Calculated properties

Ba4SnGeO8 (Pm, No. 6); SevenNet-0 (machine-learned potential); highest zone-centre vibration of the computed cell: 672.6 cm⁻¹; energy of mixing from Ba2GeO4 and Ba2SnO4 in the Ama2 structure: 4.777 meV/atom
Zr2Ni2Ag (P4/mbm, No. 127), Cu_Ni, site fraction 1/12; GGA-PBEsol; density of states within about 0.4 eV of the Fermi level: 0.756 states/eV per atom
BaSnS3 (Pnma, No. 62), (001) face, 21.8 Å thick film; r2SCAN+D3(BJ); surface energy: 0.8 J/m2
CoNi2 (P-3m1), (0001) surface, 18.0 Å film; r²SCAN; magnetic moment: 1.1 μB/atom
Ca4Sn2N, (001)-oriented slab, about 7 Å thick, orientation given in the ordered crystal's axes, with cadmium in place of the outermost calcium; GGA-PBEsol; mean distance to the nearest neighbour: 2.621 Å; height between the outermost atoms: 4.611 Å; distance from a replaced site to the nearest atom of the rest of the film: 2.281 Å
Ta3Mo5 (I4/mmm, No. 139), (100) face, 6.7 Å thick film; r²SCAN; density of states within about 0.2 eV of the Fermi level: 1.038 states/eV per atom
Zn3Tl2Se6 (R3, No. 146); r²SCAN; shear modulus (Hill average): 20.38 GPa; Young's modulus (Hill average): 52.60 GPa; elastic constant C11: 74.90 GPa; elastic constant C12: 33.40 GPa; elastic constant C13: 19.16 GPa; elastic constant C33: 84.28 GPa
MoP (P3m1, No. 156), K_Mo, site fraction 1/18; SCAN+rVV10; density of states within about 0.4 eV of the Fermi level: 0.370 states/eV per atom
WZ GaAs, Pd_Ga, site fraction 1/18; SevenNet-l3i5 (machine-learned potential); substitution energy: 1.1 eV
BaMgAu2Zn2 (P-3m1, No. 164); HISS; density of states within about 0.2 eV of the Fermi level: 0.438 states/eV per atom
GaAl3P2Sb2 (Cm, No. 8), (010) face, 6.2 Å thick film; HSE; mean distance to the nearest neighbour: 2.423 Å; distance between the film's outermost nuclei: 4.818 Å; shortest distance between two atoms: 2.310 Å
half-Heusler HoAuPb; GGA-PBEsol; formation energy: -0.7 eV/atom
L12 Pd3Sn (Pm-3m, No. 221), (311) face, 4.8 Å thick film; GGA-PBEsol; surface energy: 1.6 J/m2
Ba6Os2N6O (R-3, No. 148), neutral V_Os, simulation box of 30 atoms; HSE03; net spin moment of the cell: 2 μB; largest spin moment on one atom: 0.506 μB
Cs3RbAg2Bi2 (Pm, No. 6), neutral Ar_i, simulation box of 32 atoms; HSE12; computed widest gap near the Fermi level: 1.499 eV; computed gap between filled and empty levels: 1.499 eV
Bi2S3 (R-3c, No. 167), (0001) face, 9.3 Å thick film; HSE; surface energy: 0.3 J/m2
antipolar orthorhombic ZrO2, (010) face, 15.1 Å thick film; HISS; electron affinity: 2.9 eV [experiment: ZrO2 (phase not stated): electron affinity 2.07 eV]
Ir2ZnAl, (110)-oriented slab, about 13 Å thick, with copper in place of the outermost iridium; HISS; work function: 4.8 eV
TaSi2C3 (Cm, No. 8), W_Ta (site 2 of 2), site fraction 1/6; DFT-LDA; density of states within about 0.4 eV of the Fermi level: 0.265 states/eV per atom
Y2PdGe2 (P4/mbm, No. 127); GGA-PBEsol; formation energy: -1.0 eV/atom
TiNbO4, (110)-oriented slab, ~7 Å slab cut parallel to {100} of the tetragonal parent structure, with Se occupying the outermost O sites; TM; density of states within about 0.2 eV of the Fermi level: 0.398 states/eV per atom
Be2Zn4TeSe5 (Cm, No. 8); HSE; bulk modulus: 63 GPa
Ba2IrPdIn4 (Amm2, No. 38), (010) face, 11.3 Å thick film; DFT-LDA (remark: doubtful: it includes the strain energy of another functional's geometry); surface energy: 1.1 J/m2
MgSc4Zr (P4/mmm), (110) surface, 11.3 Å film; GGA-PBEsol; surface energy: 1.3 J/m2
VPtGa (I4mm, No. 107), (110) face, 9.8 Å thick film; v2-sregTM; work function: 4.5 eV
Sc2Ni2Zn (Immm); SevenNet-l3i5 (machine-learned potential); lowest optical phonon at the zone centre (negative if imaginary): 63.43 cm⁻¹
Y3TaPd12 (P4/mmm, No. 123), neutral Y_Pd (site 4 of 5), simulation box of 32 atoms; r²SCAN (remark: doubtful: the cell, or its vacuum, may be too small for this result); mean outward shift of the defect site's first shell of neighbours: 0.092 Å
In2Al5As5Sb2 (Cm, No. 8), Sn_In (site 2 of 2), site fraction 1/6; HSE (remark: doubtful: it includes the strain energy of another functional's geometry); substitution energy: 1.5 eV
TaIr2Cu (I4/mmm, No. 139), Pd_Ir, site fraction 1/16; GGA-PBEsol; density of states within about 0.4 eV of the Fermi level: 0.546 states/eV per atom
stannite-type Cu2ZnSnS4, Se_Zn, site fraction 1/4; HSE; substitution energy: 3.9 eV
Ge2Bi3SbTe8 (Cm, No. 8); DFT-LDA (remark: doubtful: it includes the strain energy of another functional's geometry); energy of mixing from GeSb2Te4 and GeBi2Te4 in the R3m structure: 0.373 meV/atom
NiCl2 (P63mc, No. 186), ultrathin sheet, N = 2 layers; MS2; computed band gap: 2.3 eV [experiment: bulk NiCl2 (R-3m): band gap 4.7 eV (single crystal, 100 K, photoconductivity)]